Calculated properties

1. ZrNi2Si2 (space group I4/mmm), under 10 GPa pressure: SevenNet-0 (machine-learned potential) V/N 13.1 Å^3/atom; vs experiment: ZrNi2Si2 (I4/mmm) at ambient pressure: volume = 13.61 Å³/atom (diffraction)
2. VIr3 (space group P63/mmc): r2SCAN V/N 13.8 Å^3/atom; vs experiment: VIr3 (Pm-3m): volume = 13.85 Å³/atom (diffraction)
3. ScRuGa (space group Cmcm): PBEsol V/N 16.3 Å^3/atom
4. TlCu3O2 (space group P2), under 5 GPa pressure: r2SCAN V/N 14.7 Å^3/atom
5. CuBO2 (space group I-42d): HSE06 V/N 8.0 Å^3/atom
6. Sn2PbGeSe8 (space group P2/m): LDA V/N 23.0 Å^3/atom
7. Cd2HgZn3S6 (space group P3m1): vdW-DF-C09 V/N 21.9 Å^3/atom
8. zinc-blende GaN (space group F-43m), -1.2% biaxial strain in the (110) plane: Stillinger-Weber (force field) V/N 11.3 Å^3/atom; vs experiment: unstrained GaN (P63mc): volume = 11.52 Å³/atom (diffraction)
9. ScCuSeTe (space group R-3m): PBEsol V/N 23.3 Å^3/atom
10. Sr2OI2 (space group Ibam): SCAN+rVV10 V/N 31.5 Å^3/atom; vs experiment: volume = 31.09 Å³/atom (173 K, diffraction)
11. ZnGeP2 (space group C222): HSE06 V/N 20.1 Å^3/atom; vs experiment: ZnGeP2 (I-42d): volume = 20.05 Å³/atom (diffraction)
12. Hf3C2N (space group P-3m1): vdW-DF-C09 V/N 12.1 Å^3/atom